Simulation summary

Task: estimate the r2SCAN+rVV10 result for Tl2Ge2Se5 [C2/c].
Answer: theoretical least direct gap 1.79 eV and theoretical band gap with spin-orbit coupling 1.62 eV
When Tl2Ge2Se5 (monoclinic) is measured, the band gap is 2.0 eV.

Q: What does HSE06 give for LiAg2AlF6 (lithium silver aluminum fluoride) [Fm-3m]?
A: The theoretical least direct gap is 4.85 eV, the theoretical band gap with spin-orbit coupling is 4.17 eV and the theoretical least direct gap with spin-orbit coupling is 4.69 eV.

Q: What does HSE06 give for Cs2U2O5F2 [C2/m]?
A: The theoretical least direct gap is 3.31 eV.

Q: What does HSE06 give for C10H6N2O4S [P-1]?
A: The theoretical least direct gap is 2.50 eV and the theoretical band gap with spin-orbit coupling is 2.45 eV.

Task: estimate the HSE06 result for Ag2SeS3 [Cc].
Answer: theoretical least direct gap 2.28 eV and theoretical band gap with spin-orbit coupling 2.26 eV

Task: estimate the HSE06 result for RbCuTiSeS2 [P21/m].
Answer: theoretical least direct gap 1.10 eV and theoretical band gap with spin-orbit coupling 1.01 eV

Q: What does HSE06 give for KLiNpF6 [P-31c]?
A: The theoretical least direct gap is 4.21 eV.

Q: What does HSE06 give for KGeAs [P63mc]?
A: The theoretical least direct gap is 0.94 eV and the theoretical band gap with spin-orbit coupling is 0.88 eV.

Task: estimate the HSE06 result for K3HoAc2Se6 (potassium holmium actinium selenide) [C2/m] (remark: 4f levels left out).
Answer: theoretical least direct gap 3.35 eV, theoretical band gap with spin-orbit coupling 2.95 eV and theoretical least direct gap with spin-orbit coupling 3.30 eV

Q: What does r2SCAN+rVV10 give for BaLaAuTe3 [Pnma]?
A: The theoretical least direct gap is 1.14 eV and the theoretical band gap with spin-orbit coupling is 1.02 eV.

Task: estimate the HSE06 result for magnetoplumbite-type BaFe12O19.
Answer: theoretical least direct gap 3.10 eV

Task: estimate the r2SCAN+rVV10 result for C20H40CoN4O12 [P-1].
Answer: theoretical least direct gap 1.83 eV

Task: estimate the HSE06 result for Mg2GeSe4 [I-42m].
Answer: theoretical least direct gap 3.22 eV and theoretical band gap with spin-orbit coupling 2.98 eV
Experimentally, Mg2GeSe4 (orthorhombic, Pnma) has a band gap of 2.02 eV (single crystal).

Q: What does HSE06 give for Ba3SrBi2O9 (barium strontium bismuth oxide) [P-3m1]?
A: The theoretical least direct gap is 1.53 eV, the theoretical band gap with spin-orbit coupling is 1.47 eV and the theoretical least direct gap with spin-orbit coupling is 1.47 eV.

Q: What does HSE06 give for tetragonal CsPb2Br5?
A: The theoretical least direct gap is 4.11 eV, the theoretical band gap with spin-orbit coupling is 3.27 eV and the theoretical least direct gap with spin-orbit coupling is 3.48 eV.
In the lab, it shows an optical gap of 3.4 eV (tetragonal layered, single crystal, UV-vis absorption).

Task: estimate the HSE06 result for MnF5 (manganese fluoride) [Pnma].
Answer: theoretical least direct gap 2.16 eV

Task: estimate the r²SCAN result for K3Hg3(SO3)2Br5 [Pnma].
Answer: theoretical least direct gap 2.69 eV and theoretical band gap with spin-orbit coupling 2.45 eV

Q: What does r²SCAN give for CaSn2O2(PO4)2 [Fddd]?
A: The theoretical least direct gap is 3.37 eV and the theoretical band gap with spin-orbit coupling is 3.34 eV.

Task: estimate the HSE06 result for Sc2O2BrCl [Pmm2].
Answer: theoretical least direct gap 4.99 eV and theoretical band gap with spin-orbit coupling 4.86 eV

Q: What does HSE06 give for Pb3Al2F12 (lead aluminum fluoride) [P21/c]?
A: The theoretical least direct gap is 6.69 eV, the theoretical band gap with spin-orbit coupling is 6.10 eV and the theoretical least direct gap with spin-orbit coupling is 6.14 eV.

Q: What does r²SCAN give for Hf3Pd4Bi2Sb2 (hafnium palladium bismuth antimonide) [I-42m]?
A: The theoretical least direct gap is 1.04 eV and the theoretical band gap with spin-orbit coupling is 0.37 eV.

Task: estimate the r²SCAN result for Zn8O2(BO3)3(OH)3 [R32].
Answer: theoretical least direct gap 3.15 eV

Task: estimate the HSE06 result for SrZnOSe [P63mc].
Answer: theoretical least direct gap 3.19 eV, theoretical band gap with spin-orbit coupling 3.06 eV and theoretical least direct gap with spin-orbit coupling 3.06 eV

Task: estimate the HSE06 result for Li6V2OF11 [P1].
Answer: theoretical least direct gap 2.84 eV